crystal  space group  functional  maximum spin magnetic moment on a single atom [Bohr magnetons]  observed
double perovskite strontium nickel tungstate  I4/m  mBJ  1.800  ordered moment = 1.9 μB (tetragonal B-site ordered double perovskite, for Ni, 1.5 K, neutron powder diffraction)